Computed values

AsPN<sub>2</sub>Cl<sub>4</sub> [Cm] (+1.5% strain applied along the [010] axis) was studied in PBE+D3(BJ), where its effective mass of electrons equals 3.25 m₀.
Within PBE, Pb<sub>2</sub>SSe [R-3m] (-0.5% strain applied along the [1-100] axis) (remark: without LO-TO splitting) is found to have a highest Γ-point phonon frequency of 182 cm^-1.
ZrHfO<sub>4</sub> [P2<sub>1</sub>/c] was studied in PBEsol, where its lowest Γ-point phonon frequency excluding acoustic modes (imaginary reported as negative) equals 87.46 cm^-1, its ε<sub>∞</sub> (isotropic average) equals 4.939 and its isotropically averaged refractive index n(λ → ∞) equals 2.222.
Measurements on Si3N4 (P63/m) find a volume of 10.42 Å³/atom (diffraction). beta-Si<sub>3</sub>N<sub>4</sub> [P6<sub>3</sub>/m] (initially P63/m) was studied in vdW-DF2, where its atomic volume equals 11.1 Å3/atom.
Nb2C [P-3m1] (+1% biaxial strain in the (0001) plane) was studied in r2SCAN, where its density of electronic states g(E) within roughly 0.2 eV on either side of the Fermi level equals 0.348 states/eV per atom, its strain energy per atom equals 4.457 meV per atom and its average of the two in-plane principal stresses (tension taken as positive) equals 4.947 GPa.
Within r2SCAN, GaInSbAs [R3m] is found to have a density of electronic states g(E) within roughly 0.2 eV on either side of the Fermi level of 0.073 states/eV per atom.
Within PBE, Ge<sub>5</sub>Si<sub>2</sub>C<sub>3</sub> [R3m] is found to have a lowest Γ-point phonon frequency excluding acoustic modes (imaginary reported as negative) of 50.21 cm^-1.
SrCaMg4 [P63mc] (-1.5% biaxial strain in the (0001) plane) was studied in PBEsol, where its out-of-plane strain normal to (0001) equals 1.051 %.
Within r2SCAN, W4Mo3N7 [P-6m2] (P-6m2 order with 14% unlike pairs) is found to have an atomic volume of 10.2 Å3/atom.
Ge2Sb2O5 [P-3m1] was studied in LDA, where its atomic volume equals 14.0 Å3/atom.
Within PBE+D3(BJ), MoWS<sub>4</sub> [P-6m2] ((0001) plane strained biaxially by +1%) (remark: without LO-TO splitting) is found to have a highest Γ-point phonon frequency of 462 cm^-1.
Within PBE, a sheet of PtSnSe<sub>4</sub> is found to have a unit cell dimension a of 6.566 Å, a unit-cell edge length b of 7.601 Å, an average nearest-neighbor distance of 2.560 Å and an out-of-plane distance between the outermost atoms of 3.019 Å.
TiZrO<sub>4</sub> [P2<sub>1</sub>/c] was studied in r2SCAN, where its effective mass of electrons equals 1.02 m₀.
Within PBEsol, Ga3V3N8 [P-6] (+3% uniaxial strain along [0001]) is found to have a unit cell dimension a of 8.059 Å, a lattice constant c of 3.231 Å, a calculated density of 4.332 g/cm3, an average nearest-neighbor distance of 1.792 Å, a distance from nitrogen to the closest atom in its first coordination shell of 1.731 Å and a d<sub>max</sub> from N to its first coordination shell of 1.986 Å.
AlInCd<sub>3</sub>O<sub>6</sub> [R3m] (at 10 GPa) was studied in PBEsol, where its atomic volume equals 13.1 Å3/atom.
Within PBEsol, Ga<sub>3</sub>Al<sub>3</sub>N<sub>4</sub>As<sub>2</sub> [P3m1] ((0001) plane strained biaxially by +2.4%) is found to have a unit cell dimension a of 3.468 Å, a lattice constant c of 16.87 Å, a calculated density of 4.686 g/cm3, an average nearest-neighbor distance of 2.004 Å, a distance from arsenic to the closest atom in its first coordination shell of 2.326 Å and a d<sub>max</sub> from As to its first coordination shell of 2.480 Å.
Cd<sub>3</sub>Ag<sub>2</sub>Au<sub>3</sub>Pd<sub>4</sub> [P-3m1] was studied in PET-OMat-S (machine-learned potential) (remark: without LO-TO splitting), where its highest Γ-point phonon frequency equals 156 cm^-1.
Within PBE, AlGaInSb<sub>3</sub> [P3m1] (ε = +2% along [1-100], all other strain components zero) is found to have a strain energy per atom of 2.970 meV per atom and a uniaxial stress (tension positive) of 1.471 GPa.
CuNi [R-3m] (lattice fixed to that of PtCu) was studied in LAK, where its density of electronic states g(E) within roughly 0.2 eV on either side of the Fermi level equals 0.415 states/eV per atom, its mean Fermi velocity ⟨v<sub>F</sub>⟩ equals 5.135 10⁵ m/s, its DOS spin polarization near E<sub>F</sub> equals -28.68 % and its largest local magnetic moment (spin contribution) equals 1.139 μ_B.
A sheet of Mo<sub>3</sub>WSe<sub>12</sub> was studied in PBE, where its WF equals 4.97 eV.
Zn<sub>3</sub>S<sub>2</sub>Te [P3m1] was studied in SevenNet-0 (machine-learned potential), where its lowest Γ-point phonon frequency excluding acoustic modes (imaginary reported as negative) equals 47.18 cm^-1.
Within PBEsol, Co<sub>8</sub>NbTi<sub>3</sub> [P-4m2] (-2% strain applied along the [110] axis) is found to have a unit cell dimension a of 4.613 Å, a lattice constant c of 6.610 Å, a calculated density of 8.360 g/cm3, an average nearest-neighbor distance of 2.424 Å, a distance from titanium to the closest atom in its first coordination shell of 2.673 Å and a d<sub>max</sub> from Ti to its first coordination shell of 2.857 Å.
Within PBE+D3(BJ), Mo3ReS4Se4 [P3m1] (-2.25% biaxial strain in the (0001) plane, other dimensions held) is found to have a density of electronic states g(E) within roughly 0.4 eV on either side of the Fermi level of 0.255 states/eV per atom, a largest local magnetic moment (spin contribution) of 0.000 μ_B, a strain energy per atom of 13.18 meV per atom and an average of the two in-plane principal stresses (tension taken as positive) of -4.647 GPa.
When V2ZnO6 (C2/m) is measured, a = 9.265, b = 3.524, c = 6.589 Å (monoclinic ambient phase, 300 K, powder XRD, on the paper's own axes). When V2ZnO6 (C2) is measured, the density is 4350 kg/m³. Within r2SCAN, brannerite-type V<sub>2</sub>ZnO<sub>6</sub> [C2/m] is found to have a unit cell dimension a of 9.261 Å, a unit-cell edge length b of 3.495 Å, a lattice constant c of 6.574 Å, a calculated density of 4.431 g/cm3, an average nearest-neighbor distance of 1.746 Å and a cell angle beta (conventional cell) of 112.0 °.